DFT results

Calculations on L12 Ni3Co (space group Pm-3m) (+2.4% biaxial strain in the (001) plane, other dimensions held) with r²SCAN (remark: doubtful: the cells may be in different spin or electronic states, so their differences needn't come from the stated change; without LO-TO splitting) yield an ω_max(Γ) of 276 cm⁻¹.
Calculations on MgCdSi2P4 (space group I-4) with PBEsol yield a V/N of 20.8 Å^3/atom.
Calculations on cubic TiTaMoIr (space group F-43m) with r²SCAN yield a calculated band gap of 0.00 eV.
With r²SCAN, we obtain for tetragonal ZnZr3N4 (space group I4/mmm) (lattice parameters set to MgZr3N4 values) a nearest-neighbor distance averaged over all atoms of 2.264 Å and an avg. NN distance at the Zn site (6 neighbors) of 2.264 Å.
Calculations on tetragonal LaO2 (space group I4/mmm) with r²SCAN yield a density ρ of 6.933 g/cm^3, a nearest-neighbor distance averaged over all atoms of 2.144 Å, an a of 3.465 Å, a c lattice constant of 6.819 Å and an avg. 1NN shell distance (O site) of 2.014 Å.
With vdW-DF3-opt1, we obtain for Cu3Au-type TiIr3 (+2% biaxial strain parallel to (111)) a lowest zone-center optical phonon frequency (negative if imaginary) of 112.0 cm⁻¹.
With HSE06, we obtain for tetragonal LuSbTe (space group I4/mmm) a lowest zone-center optical phonon frequency (negative if imaginary) of -101.2 cm⁻¹.
Calculations on Cd2ThS4 (space group Cmmm) with LDA (remark: doubtful: it includes the strain energy of another functional's geometry) yield an E_form of -1.09 eV/atom.
Calculations on rhombohedral Lu2IrNi3 (space group R-3m) with LDA yield a density of electronic states g(E) within roughly 0.2 eV on either side of the Fermi level of 0.874 states/eV per atom.
Calculations on orthorhombic TiNbRu3Ga (space group Amm2) (uniaxial [001] strain of +1.5%) with PBEsol (remark: without LO-TO splitting) yield an ω_max(Γ) of 275 cm⁻¹.
With r²SCAN, we obtain for Ge3Se4O2 (space group P1) (-1.2% biaxial strain in the (010) plane) an energy relative to the unstrained structure of 1.458 meV/atom and an average in-plane stress (tensile positive) of -0.839 GPa.
Calculations on SiSO (space group I212121) with r2SCAN+D3(BJ)-ATM yield a Γ-point frequency of the computational cell's topmost phonon branch of 983.1 cm⁻¹.
With LDA, we obtain for cubic ordered CoSi0.5Ge1.5 (space group Pn-3m) an E_form of -0.31 eV/atom.
With PBEsol, we obtain for tetragonal MgGa2Ge (space group P4/mmm) an E_form of -0.05 eV/atom.
Calculations on BaCa2O3 (space group Immm) with HSE06 yield a calculated band gap of 4.16 eV.
With r²SCAN, we obtain for cubic distrontium germanide (space group Fm-3m) (uniaxial [111] strain of -1%) a V/N of 37.1 Å^3/atom. Experiment gives unstrained Sr2Ge (Pnma) a volume of 33.67 Å³/atom (diffraction).